First-principles data

Formula  Space group  System  experimental value  Functional  Remark  Result
B3 magnesium selenide  -  -  -  r²SCAN  -  surface energy of the lowest termination of (001) 0.864 J/m²
Cu16OsMo7O32  P1, #1  -  -  HSEsol  -  density 5.41 g/cm³; energy above competing phases 74 meV/atom
InGa2N3  Cmc21, #36  -  -  a search for surface states (r2SCAN)  may differ on a face or cut of like energy  computed reach of empty surface states into the gap 0.07 eV; computed reach of filled surface states into the gap 0.10 eV; computed part of the gap that surface states fill 0.17 eV
Fe19Si12O48  P-1, #2  -  -  r²SCAN  -  largest atomic moment 3.79 μB; magnetisation 0.05 T; lead of parallel spins over the best other order -66 meV per magnetic atom
Ga7Al24CrN32  Cm, #8  -  -  r²SCAN  the magnetic order is undecided  net magnetic moment 0.0 μB/atom
PbMgF6  R-3, #148  -  volume = 13.88 Å³/atom (diffraction)  r2SCAN+rVV10  -  volume 13 Å³/atom
Sr2Bi2O2Te3  C2/m, #12  -  -  HSE06+D3  -  formation energy -1.5 eV/atom
La4Bi2O  I4mm, #107  no spin  -  r2SCAN+rVV10  -  formation energy -1.6 eV/atom
Ti12SnSb3(112) slab  Pmmm, #47  -  -  r²SCAN  -  surface energy 1.7 J/m2
Y5Ge2Sb2  Cmce, #64  -  -  r²SCAN  -  computed band gap 0.0 eV
Mn2Ge3O8  C2/m, #12  neutral vacancy on the O sublattice (V_{O})  -  r²SCAN  -  change of the net moment by a vacancy 0.00 μB
K2Na2Gd4Nb2O13  C2/c, #15  -  -  r²SCAN  -  shear modulus 47 GPa; Young's modulus 122 GPa